Compound & Space group & System & Functional & Remark & Result & observed \\
\hline
LaZrBi & P4/nmm, tetragonal & - & r²SCAN & - & volume per atom 29.6 Å³ per atom & - \\
B$_7$N$_5$P$_2$ & I-4m2, tetragonal & at 5 GPa & r²SCAN & - & lowest optical phonon frequency at Γ (imaginary shown as negative) 219.3 cm-1; average lattice thermal conductivity at 300 K 193.1 W m-1 K-1; κ$_L$ (⊥ c, 300 K) 234.0 W m-1 K-1; mean κ$_{lat}$ of the monoisotopic crystal at T = 300 K 219.2 W m-1 K-1 & - \\
rhombohedral perovskite LaAlO$_3$ & - & +1.6% uniaxial strain along [0001], other dimensions held & PBEsol & - & computed energy band gap 3.92 eV & unstrained LaAlO3 (R-3c): band gap = 5.6 eV (single crystal, optical measurement) \\
In$_5$Al$_2$P$_7$ & R3m, rhombohedral & - & HSE06 & doubtful: it includes the strain energy of another functional's geometry & ΔH$_f$ -0.43 eV per atom & - \\